Computed values

Q: What does PET-OMat-S (machine-learned potential) give for monoclinic Zr2CoSi2 (C2/m) (uniaxially strained by -2% along [100])?
A: The frequency of the lowest Γ-point optical mode (negative values denote imaginary frequencies) is 128.7 cm^-1.

Q: What does hybrid DFT (HSE06) give for monoclinic AuZrAsO5 (C2/c) (remark: doubtful)?
A: The hole eff. mass (directional harmonic avg.) is 1.925 mₑ.

Q: What does DFT (PBEsol) give for Nb5VMo2 (C2)?
A: The atomic volume is 16.4 Å3/atom.

Q: What does PBE0 give for tetragonal ordered AlSb0.5As0.5 (P-4m2) (1/1 superlattice)?
A: The calculated bandgap is 2.01 eV.

Q: What does DFT (r2SCAN) give for tetragonal Hf2VPt (P4/mmm)?
A: The heat of formation is -0.55 eV atom⁻¹.

Task: estimate the r²SCAN+rVV10 result for orthorhombic La3YBi4 (Cmmm).
Answer: D(E) averaged from about 0.2 eV below to about 0.2 eV above EF 0.099 states/eV per atom

Q: What does vdW-DF-C09 give for orthorhombic NbNi2 (Immm)?
A: The D(E) averaged from about 0.2 eV below to about 0.2 eV above EF is 0.732 states/eV per atom and the mean magnitude of the group velocity on the Fermi surface is 3.926 10⁵ m/s.

Task: estimate the DFT (PBEsol) result for tetragonal ordered Cd0.5Zn0.5S (P-4m2).
Answer: frequency of the lowest Γ-point optical mode (negative values denote imaginary frequencies) 67.45 cm^-1

Task: estimate the DFT (LDA) result for rhombohedral ordered GaTe0.5Se0.5 (R-3m) (applied [11-20]–[1-100] shear of +1.5%).
Answer: D(E) averaged from about 0.2 eV below to about 0.2 eV above EF 0.401 states/eV per atom and mean magnitude of the group velocity on the Fermi surface 9.552 10⁵ m/s

Q: What does DFT (PBEsol) give for orthorhombic C3Ge2Si (Imm2)?
A: The atomic volume is 11.7 Å3/atom.

Task: estimate the rVV10 result for rhombohedral GeSbSe3 (R-3) (uniaxially strained by +1% along [1-100]) (remark: without LO-TO splitting).
Answer: highest Γ-point phonon frequency 294 cm^-1

Task: estimate the hybrid DFT (HSE06) result for orthorhombic AuCuZn2 (Pmmn).
Answer: calculated bandgap 0.00 eV

Q: What does PET-OMAD-S (machine-learned potential) give for tetragonal SiS2 (I-42d)?
A: The atomic volume is 21.8 Å3/atom.
Experiment gives it a volume of 21.34 Å³/atom (diffraction).

Q: What does MACE-MPA-0 (machine-learned potential) give for orthorhombic CrMo2Ir6Zn3 (Cmmm)?
A: The modulus of rigidity (Hill average) is 117.3 GPa, the isotropic Young's modulus in the Voigt–Reuss–Hill (VRH) scheme is 306.1 GPa, the largest normal-mode wavenumber at the simulation cell's Brillouin-zone center is 224.0 cm^-1, the enthalpy of mixing ΔH_mix from the P4/mmm end members MoIr2Zn and CrIr2Zn is 13.44 meV per atom, the Poisson's ratio from the Hill-averaged bulk and shear moduli is 0.304 and the longitudinal wave speed cL in a polycrystal is 5.196 km s⁻¹.

Task: estimate the PET-MAD-S 1.6 (machine-learned potential) result for monoclinic Hg2Ge2P3Bi (C2).
Answer: heat of formation 0.10 eV atom⁻¹

Q: What does DFT (r2SCAN) give for orthorhombic Mg2HgZnTe2S2 (Fmm2)?
A: The avg. distance from Te to its 4 NNs is 2.732 angstrom.

Task: estimate the DFT (PBEsol) result for monoclinic Li2CdSiSe2Te2 (C2).
Answer: bulk modulus 33 GPa

Task: estimate the hybrid DFT (HSE06) result for tetragonal Ir5Co3 (P4/mmm) (remark: without LO-TO splitting).
Answer: highest Γ-point phonon frequency 250 cm^-1

Q: What does DFT (r2SCAN) give for monoclinic Ba4Mg2BiAsSb2 (Pm)?
A: The atomic volume is 37.1 Å3/atom.

Task: estimate the hybrid DFT (HSE06) result for orthorhombic VMo5 (Cmmm) (remark: without LO-TO splitting).
Answer: highest Γ-point phonon frequency 309 cm^-1

Q: What does hybrid DFT (HSE06) give for monoclinic KSeO2F (potassium fluoroselenite) (P21/m) (uniaxial strain ∥ [100]: +1.6%, transverse dimensions constant)?
A: The mean NN distance is 1.930 angstrom, the minimum first-shell distance around Se is 1.634 angstrom and the maximum distance from Se to its first-shell neighbors is 1.634 angstrom.

Task: estimate the DFT (r2SCAN) result for trigonal Ta3TiVN5 (P3m1).
Answer: ρ(300 K) 40.4 μΩ-cm

Q: What does MACE-MPA-0 (machine-learned potential) give for orthorhombic AcLuTe3 (Cmcm)?
A: The frequency of the lowest Γ-point optical mode (negative values denote imaginary frequencies) is 38.11 cm^-1.

Q: What does DFT (r2SCAN) give for cubic RbKS (F-43m) (remark: doubtful)?
A: The hole eff. mass (directional harmonic avg.) is 3.035 mₑ.

Task: estimate the PET-OMat-S (machine-learned potential) result for Sn3Ge2Si (P3m1).
Answer: bulk modulus 47 GPa

Task: estimate the DFT (PBEsol) result for orthorhombic GaNbO4 (gallium orthoniobate) (Pnc2) (remark: without LO-TO splitting).
Answer: highest Γ-point phonon frequency 835 cm^-1

Q: What does DFT (PBEsol) give for tetragonal MgNi2Al (P4/mmm) (uniaxially strained by +0.75% along [110])?
A: The atomic volume is 12.7 Å3/atom.

Q: What does DFT (PBEsol) give for orthorhombic ordered Ti0.25Hf0.25Zr0.5 (Cmmm)?
A: The bulk modulus is 102 GPa.

Q: What does MS1 give for tetragonal BaSb2O6 (barium metaantimonate) (P4/mmm) ((001) plane strained biaxially by +1%)?
A: The calculated bandgap is 0.00 eV.

Task: estimate the DFT (PBEsol) result for rhombohedral CdMg2S2Se (R3m) (at 8 gigapascals) (remark: without LO-TO splitting).
Answer: highest Γ-point phonon frequency 396 cm^-1

Task: estimate the SevenNet-0 (machine-learned potential) result for tetragonal Ba2Sr2As2O (I4/mmm).
Answer: heat of formation -1.66 eV atom⁻¹

Q: What does hybrid DFT (HSE06) give for trigonal ordered Mg0.25Cd0.75S (P3m1) (uniaxial strain ∥ [0001]: +3%, transverse dimensions constant)?
A: The calculated bandgap is 2.38 eV.